{"formula": "MgTa2S4", "sg": "Pnnm", "xc": "MS2", "remark": "doubtful: it includes the strain energy of another functional's geometry", "formation energy [eV per atom]": -1.27}
{"formula": "rhombohedral Np2NSb(11-20) surface", "sg": "R-3m", "case": "thickness t = 10.0 Å", "xc": "DFT-PBEsol", "density of states within about 0.2 eV of the Fermi level [states/eV per atom]": 2.745, "spin polarisation near the Fermi level [%]": 80.07}
{"formula": "orthorhombic Sc3As2", "sg": "Pnma", "measured": "volume 20.49 Å³/atom (diffraction)", "xc": "MACE-MPA-0 (machine-learned potential)", "volume [Å³ per atom]": 20.4}
{"formula": "monoclinic TiCo2NiSi2", "sg": "P21/m", "case": "point defect Co(Ni)^{×}, supercell size: 24 atoms", "xc": "DFT-PBEsol", "density of states within about 0.4 eV of the Fermi level [states/eV per atom]": 0.686}
{"formula": "tetragonal Au2Ag", "sg": "I4/mmm", "case": "point defect O(i)^{×}, supercell of 27 atoms, under silver-rich conditions", "xc": "optPBE-vdW", "remark": "doubtful: it includes the strain energy of another functional's geometry", "formation energy [eV]": 0.96}
{"formula": "Hf6Si2P", "sg": "P31m", "case": "neutral Si vacancy, 54-atom cell", "xc": "DFT-r2SCAN", "mean outward shift of the defect site's first shell of neighbours [Å]": 0.008, "largest shift of a host atom [Å]": 0.133}
{"formula": "orthorhombic FrAgS", "sg": "Cmcm", "xc": "DFT-PBEsol", "hole mass (harmonic mean over directions) [m_e]": 0.982, "shear modulus (Hill average) [GPa]": 5.60, "Young's modulus (Hill average) [GPa]": 14.11, "Poisson's ratio (Hill average)": 0.260, "longitudinal speed of sound in a polycrystal [km/s]": 1.711, "transverse speed of sound in a polycrystal [km/s]": 0.975}
{"formula": "β-zinc molybdate", "case": "point defect Br(O) (2-fold site), sublattice concentration 1/16", "xc": "DFT-PBEsol", "net spin moment of the cell [μB]": 1}
{"formula": "monoclinic NaGaAs", "sg": "C2/m", "case": "point defect Ga(As)^{×}, supercell size: 36 atoms", "xc": "DFT-PBEsol", "calculated gap between filled and empty levels [eV]": 0.000}
{"formula": "orthorhombic Ni5In", "sg": "Cmmm", "xc": "DFT-r2SCAN", "net magnetic moment [μB per atom]": 0.42}
{"formula": "orthorhombic Co2Al", "sg": "Cmmm", "xc": "r²SCAN-L", "net magnetic moment [μB per atom]": 0.77}
{"formula": "rhombohedral YScPd4Sn2", "sg": "R-3m", "case": "point defect In(Sn), sublattice concentration 1/8", "xc": "SevenNet-l3i5 (machine-learned potential)", "substitution energy [eV]": 0.03}
{"formula": "tetragonal Tl2ZnSnSe4(1 0 0) surface", "sg": "I-42m", "case": "thickness t = 12.0 Å", "xc": "DFT-r2SCAN", "surface energy [J/m²]": 0.20}
{"formula": "rhombohedral Cd7Se3Te4", "sg": "R3m", "case": "point defect Bi(Te) (site 2 of 4), sublattice concentration 1/12", "xc": "DFT-r2SCAN", "lattice constant a [Å]": 4.500, "lattice constant c [Å]": 77.80, "mean distance from the doped site to its 4 nearest neighbours [Å]": 2.834, "change in volume per atom [%]": 0.224}
{"formula": "palmierite-type strontium orthovanadate", "case": "point defect Ce(V), sublattice concentration 1/4", "measured": "undoped Sr3V2O8 (R-3m): band gap 3.75 eV (powder, UV-vis diffuse reflectance)", "xc": "DFT-HSE06", "remark": "doubtful: differences from other cells or methods may come from unequal k-meshes, smearings or other settings", "calculated widest gap near the Fermi level [eV]": 2.401, "net spin moment of the cell [μB]": 0.500, "largest spin moment on one atom [μB]": 0.142}
{"formula": "rhombohedral Fe4CoAl2", "sg": "R-3m", "case": "point defect Fe(Co)^{×}, 28-atom supercell, elemental reference states", "xc": "DFT (LDA)", "remark": "doubtful: it includes the strain energy of another functional's geometry", "formation energy [eV]": 0.47}
{"formula": "tetragonal MgZr4Zn", "sg": "P4/mmm", "xc": "DFT-HSE06", "remark": "doubtful: it includes the strain energy of another functional's geometry", "formation energy [eV per atom]": -0.06}
{"formula": "TaW3Mo2N6", "sg": "Cm", "case": "neutral Mo vacancy (site 1 of 2), 36-atom cell, from the pure elements", "xc": "DFT-r2SCAN", "formation energy [eV]": -2.23}
{"formula": "strontium hydride iodide", "case": "sheet", "xc": "DFT-r2SCAN", "ionization potential [eV]": 6.80}
{"formula": "orthorhombic CsYbI3", "sg": "Pnma", "xc": "DFT-HSE06", "lattice constant c [Å]": 8.610}
{"formula": "trigonal CaYPd8B2", "sg": "P-31m", "xc": "DFT (LDA)", "density of states within about 0.4 eV of the Fermi level [states/eV per atom]": 0.302}
{"formula": "monoclinic CuHgInTe3", "sg": "Cm", "case": "point defect Cu(Te)^{×} (next to 1 Cu, 1 Hg and 2 In), 36-atom supercell, elemental reference states", "xc": "rev-vdW-DF2", "remark": "doubtful: it includes the strain energy of another functional's geometry", "formation energy [eV]": 2.02}
{"formula": "orthorhombic Nb2AuC", "sg": "Cmcm", "xc": "optPBE-vdW", "density of states within about 0.4 eV of the Fermi level [states/eV per atom]": 0.560}
{"formula": "CdZn3O4", "sg": "P21", "case": "neutral Cd vacancy, 32-atom cell, from the pure elements", "xc": "DFT-PBEsol", "formation energy [eV]": 4.28}